DFT results

Calculations on NbN (I41md) with LDA (remark: doubtful: it includes the strain energy of another functional's geometry) yield a ΔEf of -1.54 eV per atom. In experiments on NbN (phase not stated), the formation enthalpy is -56.2 kcal/mol (298 K).
Calculations on LaZn4 (Cmcm, no. 63) with HSE06 (remark: doubtful: it includes the strain energy of another functional's geometry) yield a ΔEf of -0.34 eV per atom. In the lab, LaZn4 (Cmcm) shows a formation enthalpy of -162 kJ/mol, or -0.3358 eV/atom (powder, 298 K, solution calorimetry in liquid tin).
With HSE06, we obtain for Na2BeGeCl6 (R3, no. 146) a ΔEf of -1.45 eV per atom.
Calculations on CoCrP2 (P21/m, no. 11) with PBEsol yield a ΔEf of -0.69 eV per atom.
Calculations on ordered In0.8Ga0.2Te (Immm, no. 71) with r2SCAN yield a ΔEf of -0.35 eV per atom.
Calculations on CuRuBr6 (C2/m) with mBEEF (remark: doubtful: it includes the strain energy of another functional's geometry) yield a ΔEf of -0.39 eV per atom.
With r2SCAN, we obtain for YAlO3 (Pmc21, no. 26) a ΔEf of -3.57 eV per atom. As measured, YAlO3 (perovskite, Pnma) has a formation enthalpy of -1813.4 kJ/mol (298 K).
Calculations on LaBi2Sc3O9 (Cm) with LDA (remark: doubtful: it includes the strain energy of another functional's geometry) yield a ΔEf of -2.83 eV per atom.
Calculations on BaSrHfS4 (P21/m) with r2SCAN yield a ΔEf of -2.14 eV per atom.
Calculations on ZrTa3W8 (P3m1, no. 156) with r2SCAN+SOC (remark: doubtful: it includes the strain energy of another functional's geometry) yield a ΔEf of 0.03 eV per atom.
Calculations on MgSnCoF6 (P312, no. 149) with r2SCAN yield a ΔEf of -2.77 eV per atom.
With PBEsol, we obtain for TiCoGe (Pnma, no. 62) a ΔEf of -0.69 eV per atom.
Calculations on BaAgHgGa3 (P63/mmc, no. 194) with HSE06 yield a ΔEf of -0.27 eV per atom.
Calculations on Ba2Au2Sn (Immm, no. 71) with vdW-DF3-opt2 (remark: doubtful: it includes the strain energy of another functional's geometry) yield a ΔEf of -0.76 eV per atom.
With vdW-DF-C09, we obtain for Ca2PtO4 (Pbam, no. 55) (remark: doubtful: it includes the strain energy of another functional's geometry) a ΔEf of -2.34 eV per atom.
With PBEsol, we obtain for KRhTe2 (R3m, no. 160) a ΔEf of -0.61 eV per atom.
Calculations on Ti3Nb3Ge2Si (P-62m, no. 189) with LDA (remark: doubtful: it includes the strain energy of another functional's geometry) yield a ΔEf of -0.66 eV per atom.
With PET-MAD-S 1.6 (machine-learned potential), we obtain for Ta2W2S3Se5 (Cm, no. 8) (remark: doubtful: it includes the strain energy of another functional's geometry) a ΔEf of -0.88 eV per atom.
With PET-OMat-S (machine-learned potential), we obtain for Fe4Pt3CuNi (Cm, no. 8) a ΔEf of -0.14 eV per atom.
With HSE06, we obtain for W3Cr2 (P4/mmm, no. 123) (remark: doubtful: it includes the strain energy of another functional's geometry) a ΔEf of 0.41 eV per atom.
With PET-MAD-S 1.6+D3(BJ) (machine-learned potential), we obtain for CsAlSe2 (Ama2, no. 40) a ΔEf of -1.35 eV per atom.
With LDA, we obtain for SnGe7Se8 (Cm) (remark: doubtful: it includes the strain energy of another functional's geometry) a ΔEf of -0.23 eV per atom.
With HSE06, we obtain for TiMnS4 (P2/m, no. 10) (remark: doubtful: it includes the strain energy of another functional's geometry) a ΔEf of -0.99 eV per atom.
Calculations on Ta10W8CoRu (I4/mmm, no. 139) with vdW-DF2 (remark: doubtful: it includes the strain energy of another functional's geometry) yield a ΔEf of -0.07 eV per atom.